We ran DFT-PBEsol on MAX-phase Ti₂AlN (+1% biaxial strain in the (0001) plane, other dimensions held) (remark: without LO-TO splitting) and found that its highest-frequency Γ mode without LO–TO splitting is 601 cm-1.

We ran WC on SC16 gallium arsenide (Pa-3) (remark: without LO-TO splitting) and found that its highest-frequency Γ mode without LO–TO splitting is 248 cm-1. In the lab, GaAs (F-43m) shows a highest zone-centre phonon of 269.1 cm⁻¹ (polycrystal, 295 K, micro-Raman).

We ran PET-OMat-S (machine-learned potential) on CuCNS (P63mc) (remark: without LO-TO splitting) and found that its highest-frequency Γ mode without LO–TO splitting is 2194 cm-1. In the lab, CuCNS (3-layer polytype, R3m) shows a highest zone-centre phonon of 2173 cm⁻¹ (powder, Raman).

We ran DFT-r2SCAN on ordered InAs₀.₈Sb₀.₂ (I-4m2) (remark: without LO-TO splitting) and found that its highest-frequency Γ mode without LO–TO splitting is 221 cm-1.

When C1 N3 Ti4 (Pmmm) is calculated with PET-OMat-S (machine-learned potential) (remark: without LO-TO splitting), the highest-frequency Γ mode without LO–TO splitting is 654 cm-1.

When Ba2 O1 S3 Ti1 (Immm) (on the lattice of Ba2HfOS3) is calculated with r²SCAN+D3(BJ) (remark: without LO-TO splitting), the highest-frequency Γ mode without LO–TO splitting is 359 cm-1.

When Cd1 In1 P1 S1 (R3m) is calculated with DFT-r2SCAN (remark: without LO-TO splitting), the highest-frequency Γ mode without LO–TO splitting is 317 cm-1.

When HfSiS4 (I41/amd) is calculated with BEEF-vdW (remark: without LO-TO splitting), the highest-frequency Γ mode without LO–TO splitting is 564 cm-1.

When Au2 In1 Pd3 (P-6m2) is calculated with SevenNet-l3i5 (machine-learned potential) (remark: without LO-TO splitting), the highest-frequency Γ mode without LO–TO splitting is 185 cm-1.

We ran rVV10 on B1 Sc2 (P-3m1) (on the lattice of Sc2C) (remark: without LO-TO splitting) and found that its highest-frequency Γ mode without LO–TO splitting is 525 cm-1.

We ran MACE-MPA-0 (machine-learned potential) on LaAsTe (P4/nmm) (remark: without LO-TO splitting) and found that its highest-frequency Γ mode without LO–TO splitting is 144 cm-1.

When RbIn2 (Imma) (on the lattice of CsIn2) is calculated with DFT-r2SCAN (remark: without LO-TO splitting), the highest-frequency Γ mode without LO–TO splitting is 100 cm-1.

We ran optPBE-vdW on NaCl-type tin selenide (-4.5% uniaxial strain along [111], other dimensions held) (remark: without LO-TO splitting) and found that its highest-frequency Γ mode without LO–TO splitting is 54 cm-1.

When RbRhTe2 (R-3m) (on the lattice of KRhTe2) is calculated with PET-MAD-S 1.6 (machine-learned potential) (remark: without LO-TO splitting), the highest-frequency Γ mode without LO–TO splitting is 206 cm-1.

We ran PET-MAD-S 1.6 (machine-learned potential) on Ba2OPo (P4/nmm) (remark: without LO-TO splitting) and found that its highest-frequency Γ mode without LO–TO splitting is 366 cm-1.

When Ga4NPAs2 (P-42m) is calculated with DFT-PBEsol (remark: without LO-TO splitting), the highest-frequency Γ mode without LO–TO splitting is 446 cm-1.

We ran PET-OMAD-S (machine-learned potential) on Al1 In1 N4 Sc2 (P2/m) (remark: without LO-TO splitting) and found that its highest-frequency Γ mode without LO–TO splitting is 671 cm-1.

We ran Stillinger-Weber (force field) on Cd3 Se7 Zn4 (R3m) (+1% biaxial strain in the (0001) plane) (remark: without LO-TO splitting) and found that its highest-frequency Γ mode without LO–TO splitting is 319 cm-1.

We ran PET-OMAD-S (machine-learned potential) on Hf3TiRh2 (P4mm) (-0.75% biaxial strain in the (001) plane) (remark: without LO-TO splitting) and found that its highest-frequency Γ mode without LO–TO splitting is 256 cm-1.

We ran DFT-r2SCAN on BeZn3Te4 (P-43m) (-0.75% biaxial strain in the (111) plane) (remark: without LO-TO splitting) and found that its highest-frequency Γ mode without LO–TO splitting is 421 cm-1.

We ran PET-MAD-S 1.6 (machine-learned potential) on As2 Cs2 Hg1 Na2 (R-3m) (remark: without LO-TO splitting) and found that its highest-frequency Γ mode without LO–TO splitting is 240 cm-1.

We ran Stillinger-Weber (force field) on Cd4 Hg1 S1 Te4 (R3m) (remark: without LO-TO splitting) and found that its highest-frequency Γ mode without LO–TO splitting is 331 cm-1.

We ran DFT-r2SCAN on Ge1 Ir1 Ni1 Ti1 (I-4m2) (remark: without LO-TO splitting) and found that its highest-frequency Γ mode without LO–TO splitting is 285 cm-1.

We ran DFT-PBEsol on ordered AlP₀.₈Sb₀.₂ (I-4) (-1.5% biaxial strain in the (001) plane) (remark: without LO-TO splitting) and found that its highest-frequency Γ mode without LO–TO splitting is 434 cm-1.

When Au1 Ta4 (I4/m) is calculated with DFT-PBEsol (remark: without LO-TO splitting), the highest-frequency Γ mode without LO–TO splitting is 183 cm-1.

When ordered Rb₀.₅K₀.₅O (C2/c) (+0.75% uniaxial strain along [001]) is calculated with PET-MAD-S 1.6+D3(BJ) (machine-learned potential) (remark: without LO-TO splitting), the highest-frequency Γ mode without LO–TO splitting is 877 cm-1.

When L12-ordered NiPt₃ is calculated with DFT-PBEsol (remark: without LO-TO splitting), the highest-frequency Γ mode without LO–TO splitting is 213 cm-1.

We ran SOGGA11 on Br1 F2 Na3 (P-3m1) (remark: without LO-TO splitting) and found that its highest-frequency Γ mode without LO–TO splitting is 284 cm-1.

When KAuCl2 (P63/mmc) is calculated with DFT-HSE06 (remark: without LO-TO splitting), the highest-frequency Γ mode without LO–TO splitting is 352 cm-1.

We ran DFT-PBEsol on In2 N1 (P6₃mc) (on the lattice of Sc2N) (remark: without LO-TO splitting) and found that its highest-frequency Γ mode without LO–TO splitting is 332 cm-1.

When Ga1 Hf4 Pb1 (I422) is calculated with DFT-r2SCAN (remark: without LO-TO splitting), the highest-frequency Γ mode without LO–TO splitting is 239 cm-1.

We ran DFT-r2SCAN on MoPdNi2Ge2 (P4mm) (-1% uniaxial strain along [001]) (remark: without LO-TO splitting) and found that its highest-frequency Γ mode without LO–TO splitting is 284 cm-1.